First-principles data

1. rutile germanium dioxide, substitutional aluminum impurity at the germanium site (Al_Ge), sublattice concentration 1/8: PET-MAD-S 1.6 (machine-learned potential) ΔE_sub -2.0 eV
2. W2Co2BP (Pmn21): MACE-MPA-0 (machine-learned potential) bulk modulus B 331 GPa
3. HfTiZr2O8 (I-42m), neutral Hf-on-Zr antisite, 48-atom cell: r²SCAN mean outward NN displacement Δr around the defect -0.011 Å, maximum change in position of a host atom 0.011 Å
4. boron arsenide (BAs) (P3m1), two-dimensional structure, 1-layer-thick film: PW91 theoretical bandgap energy 0.8 eV [lab value: bulk BAs (zincblende, F-43m): band gap 1.83 eV (single crystal, UV-Vis transmission)]
5. SnGeTi2O8 (P3): LDA+U (remark: doubtful: the cell and its end members may not have kept one structure) mixing enthalpy with respect to P312 GeTiO4 and P312 SnTiO4 0.376 meV/atom
6. PdNiSi4 (R-3m), (11-20) surface, 3.9 Å film: PBEsol E_surf 1.2 J/m^2
7. MoSSe (Cm), neutral missing selenium atom (v_Se) (site 2 of 3), periodic cell with 27 atoms: LDA theoretical electronic gap between occupied and empty levels 0.360 eV
8. Pt3TeS3Se2 (Cm), neutral selenium on the sulfur site (Se_S) (site 1 of 3), periodic cell with 27 atoms: PBE+D3(BJ) mean outward NN displacement Δr around the defect 0.027 Å, maximum change in position of a host atom 0.036 Å
9. Cu2GaBSe4 (I-4), neutral gallium on the boron site (Ga_B), periodic cell with 32 atoms: LDA mean outward NN displacement Δr around the defect 0.293 Å, maximum change in position of a host atom 0.297 Å
10. C54 titanium disilicide, (100) facet, d_slab = 6.0 Å: PBEsol work function 4.0 eV [lab value: TiSi2 (Fddd): work function 4 eV (approximate mid-value of reported values)]
11. ZrV2N3 (P-3m1), (10-10) facet, d_slab = 10.4 Å: PBE near-Fermi-level density of states (DOS, window half-width ≈ 0.2 eV) 0.597 states/eV per atom
12. CdZnO2 (P-4m2): MACE-MPA-0 (machine-learned potential) bulk modulus B 109 GPa
13. α-germanium selenide, two-dimensional structure, 2L: RPBE VBM depth below vacuum 4.4 eV [lab value: GeSe (orthorhombic layered, Pnma): ionisation energy 5.48 eV (XPS)]
14. Cd2ZnS2Se (P3m1), (11-20) facet, d_slab = 6.2 Å: PBE0@PBE theoretical bandgap energy 3.4 eV
15. Ge3SiO8 (R-3), substitutional gallium impurity at the germanium site (Ga_Ge), sublattice concentration 1/6: SevenNet-l3i5 (machine-learned potential) ΔE_sub 0.5 eV
16. wurtzite gallium phosphide (P63mc), (10-10) facet, d_slab = 13.4 Å: PBE VBM depth below vacuum 5.2 eV [lab value: GaP (F-43m): ionisation energy 5.86 eV]